Calculated properties

When Ga2AlInAs3Sb in Pmm2 is calculated with PET-OMAD-S (machine-learned potential), the B0 is 57 GPa.
When Li3NbTe4 in P-43m is calculated with PBEsol, the B0 is 8 GPa.
We ran PBE on KBiO3 in R-3 and found that its B0 is 52 GPa.
When HfTiC in Cmmm is calculated with PET-OMat-S (machine-learned potential), the B0 is 172 GPa.
When TaNbC2 in P-6m2 is calculated with PBE, the B0 is 282 GPa.
When BaSr4O5 in Immm is calculated with MACE-MPA-0+D3(BJ) (machine-learned potential), the B0 is 87 GPa.
When MgGa2SnN4 in Pm is calculated with MACE-MPA-0 (machine-learned potential), the B0 is 127 GPa.
We ran r2SCAN on 2H-silicon and found that its B0 is 97 GPa. Experimentally, Si (diamond structure, Fd-3m) has a bulk modulus of 102 GPa (single crystal).
When NiCuAl2 in P4/mmm is calculated with PBE, the B0 is 138 GPa.
We ran SevenNet-0 (machine-learned potential) on VFeSb in F-43m and found that its B0 is 120 GPa.
We ran PET-OMAD-S (machine-learned potential) on Au2Tl3Ga in Fmm2 and found that its B0 is 49 GPa.
When CdZn3S2Te2 in Cmm2 is calculated with PET-OMAD-S (machine-learned potential), the B0 is 57 GPa.
We ran MACE-MPA-0 (machine-learned potential) on SbTaO4 in Pc and found that its B0 is 75 GPa.
When AlBSbP in I2_12_12_1 is calculated with MACE-MPA-0 (machine-learned potential), the B0 is 79 GPa.
We ran PBEsol on awaruite (FeNi3) and found that its B0 is 224 GPa.
We ran PBE+D3(BJ) on TaMoS4 in P-6m2 and found that its B0 is 60 GPa.
When magnesium metagermanate (MgGeO3) in C2/m is calculated with rigid-ion Morse (force field), the B0 is 154 GPa. Experimentally, MgGeO3 (R-3) has a bulk modulus of 180 GPa (single crystal, high-pressure single-crystal X-ray diffraction).
We ran EAM (force field) on 3C-elemental silver and found that its B0 is 104 GPa. Experimentally, it has a bulk modulus of 105 GPa.
When Na2In3Sn3 in Pmmm is calculated with PET-OMat-S (machine-learned potential), the B0 is 32 GPa.
When SrPbTi2O6 in Fm-3m is calculated with PBEsol, the B0 is 188 GPa.
When LiAgCO3 in P2_1 is calculated with SevenNet-0 (machine-learned potential), the B0 is 31 GPa.
When PdNiGeSi in Pmm2 is calculated with PBEsol, the B0 is 163 GPa.
When FePdSn4 in I422 is calculated with SevenNet-0 (machine-learned potential), the B0 is 70 GPa.
When HgZnTe2 in P-4m2 is calculated with PET-OMat-S (machine-learned potential), the B0 is 37 GPa.
When ZrTiSi2 in Pmc2_1 is calculated with PET-OMat-S (machine-learned potential), the B0 is 140 GPa.
When Mg3SnSi2N6 in P31m is calculated with PET-OMat-S+D3(BJ) (machine-learned potential), the B0 is 146 GPa.
We ran PET-OMat-S (machine-learned potential) on Mo3CrN4 in P-6m2 and found that its B0 is 321 GPa.
When AlIn3PAs3 in Amm2 is calculated with SevenNet-l3i5 (machine-learned potential), the B0 is 56 GPa.
When chalcopyrite LiInTe2 in I-42d is calculated with PBEsol, the B0 is 26 GPa.
When Hf4Sn2SiGeO16 in Pmmm is calculated with PBE, the B0 is 201 GPa.
We ran MACE-MPA-0 (machine-learned potential) on ScAl3N4 in Pm-3m and found that its B0 is 222 GPa.
When ScInGa2Al4P8 in Pm is calculated with GFN1-xTB (tight binding), the B0 is 69 GPa.